Simulation summary

| Compound | Space group | Case | observed | Theory | Remark | Result |
|---|---|---|---|---|---|---|
| Sn4ZrS8Se2 | No. 156 | - | - | LDA | - | hole eff. mass (directional harmonic avg.) 0.637 m0 |
| TaPb2ScO6 | No. 38 | - | - | vdW-DF | doubtful | hole eff. mass (directional harmonic avg.) 1.652 m0 |
| T2-Al2MgC2 | - | (11-20) biaxial strain, ε_∥ = -2.4%, ε_⊥ = 0 | - | PBEsol | doubtful | hole eff. mass (directional harmonic avg.) 0.622 m0 |
| PbSrSi2O6 | No. 123 | - | - | PBE | - | hole eff. mass (directional harmonic avg.) 0.674 m0 |
| BiNaO2 | No. 99 | - | - | vdW-DF-cx | doubtful | hole eff. mass (directional harmonic avg.) 1.681 m0 |
| Sn3SiO8 | No. 47 | (010) biaxial strain, ε = -2% | - | AM05 | - | hole eff. mass (directional harmonic avg.) 1.740 m0 |
| Sn2CdMgO6 | No. 31 | - | - | PBEsol | doubtful | hole eff. mass (directional harmonic avg.) 2.248 m0 |
| SnZrPb2O6 | No. 38 | (001) biaxial strain, ε = -2% | - | PBE | - | hole eff. mass (directional harmonic avg.) 0.609 m0 |
| HfZrTi2S8 | Pm | -3.6% biaxial strain in the (001) plane | - | PBEsol | doubtful: the gap is so narrow that the bands may be inverted | hole eff. mass (directional harmonic avg.) 0.332 m0 |
| SnTiSrPbO6 | No. 123 | - | - | vdW-DF-C09 | doubtful | hole eff. mass (directional harmonic avg.) 1.264 m0 |
| NbLa3O7 | No. 63 | +1.2% axial strain in the [100] direction | - | LDA | - | hole eff. mass (directional harmonic avg.) 1.985 m0; strain energy 1.105 meV atom⁻¹; uniaxial stress (tension positive) 2.180 GPa |
| In2B3N5 | C2 | - | - | PBEsol | - | hole eff. mass (directional harmonic avg.) 0.929 m0 |
| Mg6CdZnO8 | P4/mmm | +2% uniaxial strain along [001], other dimensions held | - | PBE | - | hole eff. mass (directional harmonic avg.) 0.646 m0 |
| Ge2As2Te5 | No. 164 | (0001) biaxial strain, ε = -0.8% | - | rSCAN | doubtful: the gap is so narrow that the bands may be inverted | hole eff. mass (directional harmonic avg.) 0.069 m0 |
| NaI | Fm-3m | - | melting point = 933 K (evaluated literature value) | r2SCAN | - | hole eff. mass (directional harmonic avg.) 0.817 m0; T_m 837.1 K |
| 4H-Si | No. 194 | - | Si (Fd-3m): hole mass = 0.56 m_e (averaged value) | PBE | - | hole eff. mass (directional harmonic avg.) 0.281 m0 |
| AlSc3O6 | No. 146 | - | - | optB86b-vdW | doubtful | hole eff. mass (directional harmonic avg.) 1.354 m0 |
| Cd5Se4Te | I-4m2 | - | - | r2SCAN | - | hole eff. mass (directional harmonic avg.) 0.240 m0 |
| HfGeO4 | No. 119 | - | - | PBE | doubtful | hole eff. mass (directional harmonic avg.) 3.972 m0 |
| Si5GeN8 | No. 6 | (001) biaxial strain, ε = +3% | - | LDA | - | hole eff. mass (directional harmonic avg.) 1.003 m0 |
| Li2Na2OS | No. 160 | - | - | PBE+D3 | doubtful | hole eff. mass (directional harmonic avg.) 0.897 m0 |
| ScAlN2 | R-3m | - | - | PBE | - | hole eff. mass (directional harmonic avg.) 0.478 m0 |
| MoWS3Se | No. 8 | (100) biaxial strain, ε = +1.5% | - | GFN1-xTB (tight binding) | - | hole eff. mass (directional harmonic avg.) 0.898 m0; strain energy 4.920 meV atom⁻¹; direction-averaged in-plane stress σ_ip (positive for tension) 2.915 GPa |
| BaPO3 | No. 14 | -1.5% axial strain in the [100] direction | - | PBEsol | - | hole eff. mass (directional harmonic avg.) 3.071 m0; strain energy 0.508 meV atom⁻¹; uniaxial stress (tension positive) -0.561 GPa |